Simulation summary

[PET-OMat-S (machine-learned potential)] ordered AlP0.75Sb0.25 in Pmm2, no. 25: average volume per atom = 23 Å^3/atom
[GGA-PBEsol] PtPd2MnO6 in Cmmm, no. 65, (001) in-plane biaxial strain of +0.75%: total magnetic moment per atom = 0.3 μ_B/atom
[rVV10] Na2AcYS4 in P2/m (remark: doubtful: it includes the strain energy of another functional's geometry): formation enthalpy = -2.0 eV per atom
[MS-PBEl] Cd2HfO4 in C2/m, +1.5% biaxial strain in the (001) plane: average volume per atom = 15 Å^3/atom
[DD-r2SCANH] CdSiF6 in Fm-3m, no. 225: calculated lowest direct bandgap = 12.16 eV
[vdW-DF3-opt1] PbSnSSe in Cm: average volume per atom = 26 Å^3/atom
[HSE] TaRhSn in F-43m, +4.5% biaxial strain in the (001) plane: calculated lowest direct bandgap = 1.506 eV
[r²SCAN] SrCaAg3In in Cm: average nearest-neighbor distance around Ca (CN = 16) = 3.552 Å
[AM05+U] TiO in P-62m, no. 189, (10-10) in-plane biaxial strain of -0.8%: average volume per atom = 10 Å^3/atom; vs lab value: unstrained TiO (Fm-3m): volume 9.11 Å³/atom (diffraction)
[HSE] W2NbC2Si in Cm: calculated E_gap = 0.0 eV
[rVV10] Sb2STe2 in C2/m, no. 12: average volume per atom = 31 Å^3/atom
[r²SCAN] Zn3CdS4 in P-43m: average volume per atom = 21 Å^3/atom